DFT results

Bi2Sb2SeTe5 (Imm2) by SevenNet-0 (machine-learned potential) → volume 32.8 Å³/atom
Al4PAsSb2 (P3m1) by HSE06 hybrid DFT → volume 25.4 Å³/atom
C2N4Si (Pn-3m, no. 224) by TPSS → volume 21.2 Å³/atom
pyrochlore scandium pyrosilicate by r2SCAN meta-GGA → volume 9.1 Å³/atom; vs expt.: Sc2Si2O7 (C2/m): volume 11.47 Å³/atom (diffraction)
HfO6S2TiZr2 (C2, no. 5) by DFT (PBEsol) → volume 16.3 Å³/atom
S3Te5W4 (Cm, no. 8) by rVV10 → volume 23.7 Å³/atom
NiRh4Ti3 (P4/mmm, no. 123) by r2SCAN meta-GGA → volume 14.1 Å³/atom
CrB-type GaLa by DFT (PBEsol) → volume 26.5 Å³/atom
MnAu5Cu6 (Immm) by SevenNet-0 (machine-learned potential) → volume 14.7 Å³/atom
Pt6GaAl (P4/mmm) by mBEEF → volume 14.2 Å³/atom
Hg4SeS3 (Cm) by r2SCAN meta-GGA → volume 26.9 Å³/atom
In2PdPt (P4/mmm, no. 123) by HSE06 hybrid DFT → volume 17.6 Å³/atom
SeTeU (Pnma, no. 62) by r2SCAN meta-GGA → volume 26.7 Å³/atom
Cs3RbSr4Sb4 (I4mm) by HSE06 hybrid DFT → volume 47.9 Å³/atom
Ga5Ir6Ni (Immm, no. 71) by PET-OMat-S (machine-learned potential) → volume 14.0 Å³/atom
Ag3Al3Ti2 (Pmmm, no. 47) by MACE-MPA-0 (machine-learned potential) → volume 16.5 Å³/atom